First-principles data

orthorhombic TaWZr2C4 in Pmm2, #25; LAK; volume 12.4 Å3/atom
orthorhombic Cu2HgZrSe2Te2 in Fmm2, #42, under biaxial strain of -1% in the (100) plane; r2SCAN meta-GGA; volume 27.0 Å3/atom
rock-salt indium monotelluride, under biaxial strain of -2.4% in the (111) plane; rSCAN; volume 29.6 Å3/atom [experiment: unstrained InTe (Fm-3m): volume = 29.22 Å³/atom (diffraction)]
2H-YCuO2 in P63/mmc, -0.8% biaxial strain in the (10-10) plane; r2SCAN meta-GGA; volume 15.2 Å3/atom
trigonal Ga2Al2N3P in P3m1, #156, at 5 gigapascals; DFT-LDA; volume 12.2 Å3/atom
MgAuZn2Se4 in I-42m; HISS; volume 24.1 Å3/atom
O in P42/mnm, at 3 GPa; rVV10 (remark: doubtful: two programs disagree under rVV10); volume 13.4 Å3/atom
tetragonal LiCuInAlSe4 in I-4, #82; HSE06 hybrid DFT; volume 23.9 Å3/atom
L11 PdPt in R-3m, #166; PET-MAD-S 1.6 (machine-learned potential); volume 15.1 Å3/atom
monoclinic BaBeSiO4 in Cm, #8; DFT (PBEsol); volume 13.5 Å3/atom
tetragonal AgCuCdSiTe4 in I-4, #82; OFR2; volume 28.9 Å3/atom
tetragonal In2GaAsSb2 in P-4m2, #115, at 4 gigapascals; DFT-LDA; volume 27.8 Å3/atom
monoclinic Ir2Cu2Ni in C2/m, #12; HSE06 hybrid DFT; volume 13.0 Å3/atom
WMoO6 in R3m; MACE-MPA-0 (machine-learned potential); volume 14.6 Å3/atom
Al2SnSe in I-42d; PET-OMAD-S (machine-learned potential); volume 26.6 Å3/atom
Cd4Pt2InAl in P-6m2; r2SCAN+SOC; volume 19.4 Å3/atom